Simulation summary

formula  space group  system  theory  remark  result  expt.
Ag  Im-3m  -  SevenNet-l3i5 (machine-learned potential)  -  elastic constant C11 78.25 GPa; elastic constant C12 89.55 GPa; elastic constant C44 43.86 GPa  -
trigonal RuIr2Co3  P3m1, #156  -  MACE-MPA-0 (machine-learned potential)  -  elastic constant C44 99.59 GPa; Poisson's ratio (Hill average) 0.294; longitudinal speed of sound in a polycrystal 5.657 km/s; transverse speed of sound in a polycrystal 3.055 km/s; elastic Debye temperature 432.8 K  -
NbOBr3  C2/m  -  DFT-HSE06  -  computed band gap 2.20 eV  -
hexagonal C3Si  P63mc, #186  -  DFT-PBE  -  density 3.248 g/cm³; mean distance to the nearest neighbour 1.656 Å; lattice constant a 2.832 Å; lattice constant c 9.436 Å; mean distance from the C site to its 4 nearest neighbours 1.725 Å  -
hexagonal AgAs  P63/mmc, #194  -  DFT-PBEsol  without LO-TO splitting  highest zone-center phonon 200 cm⁻¹  -
trigonal ordered Cd0.5Zn0.5O  P3m1, #156  under biaxial strain of -2.25% in the (0001) plane, other dimensions fixed  PET-OMAD-S (machine-learned potential)  without LO-TO splitting  highest zone-center phonon 571 cm⁻¹  -
hexagonal BeLu2P2S  P-6m2, #187  -  DFT-PBE  -  electron effective mass 0.56 electron masses  -
In2AlGaSb3As  Cm  -  PET-OMat-S (machine-learned potential)  -  lowest optical phonon at the zone centre (negative if imaginary) 36.63 cm⁻¹  -
monoclinic ordered Mg0.25Cd0.75S  Pm, #6  lattice parameters set to MgZn3S4 values  HSE06@PBE  -  computed band gap 2.74 eV  -
monoclinic Cd2VAsO7  C2/m, #12  sheared by +5.4% between the [100] and [010] axes  DFT (LDA)  doubtful  electron effective mass 1.95 electron masses  -
trigonal ordered Mg0.25Zn0.75S  P3m1, #156  -  PET-OMAD-S (machine-learned potential)  -  volume 20.0 Å³ per atom  -
monoclinic Cs2SnPbCl3Br3  Pm, #6  under an applied pressure of 1.5 GPa  DFT-PBE  -  volume 35.9 Å³ per atom  -
orthorhombic ordered InP0.6As0.4  Imm2, #44  -  PBE0+D4  -  computed band gap 1.59 eV  InP0.6As0.4 (alloy, F-43m): band gap 0.93 eV (film, 4 K, photoluminescence)
manganous bromide  -  isolated sheet  DFT-PBE  -  lowest optical phonon at the zone centre (negative if imaginary) 77.99 cm⁻¹  -
GaAlN2  Cm  Cm order with 44% unlike pairs  PBEsol+D3(BJ)  doubtful: it includes the strain energy of another functional's geometry  formation energy -1.04 eV per atom  -
cubic Ba2AsTaO6  Fm-3m, #225  -  TPSS  -  formation energy -2.53 eV per atom  -